Mg2GeSiO6 (space group P21/c), (010) surface, 7.6 Å film by HISS -> calculated band gap 5.4 eV
Ag2BeSe4Sn (space group I-4, no. 82) by HSE06 -> calculated band gap 1.4 eV
Ta (space group Im-3m) by HSE06 -> calculated band gap 0.0 eV [observed: band gap 0 eV (a metal, no gap)]
IrSiSr (001) (space group P213, no. 198), d_slab = 12.9 Å by HSE06 -> calculated band gap 0.0 eV
PbSe (lead monoselenide) (space group P63/mmc, no. 194) by HSE12+SOC -> calculated band gap 0.2 eV [observed: PbSe (Fm-3m): band gap 0.27 eV (powder, diffuse reflectance)]
CuIrS2 (space group R-3m), (11-20) surface, 7.1 Å film by PBEsol -> calculated band gap 0.2 eV
B2NP (110) (space group Pmc21, no. 26), d_slab = 12.5 Å by PBEsol+D3(BJ) -> calculated band gap 0.9 eV
F5NaORb2Zr (100) (space group I4mm, no. 107), d_slab = 12.3 Å by HSE06 -> calculated band gap 5.8 eV
SrAl2H2, (11-20) film, about 14 Å thick by PBEsol -> calculated band gap 0.0 eV
BaZnOS (barium zinc oxysulfide) (space group Pca21, no. 29), (100)-oriented surface, d_slab = 12.5 Å by WC -> calculated band gap 2.0 eV [observed: bulk BaZnOS (orthorhombic): band gap 3.9 eV]
InAlAsSb (space group Pmn21) by HSE06 -> calculated band gap 1.1 eV
CoMn3 (110) (space group Fm-3m, no. 225), d_slab = 4.0 Å by HSE06 -> calculated band gap 0.0 eV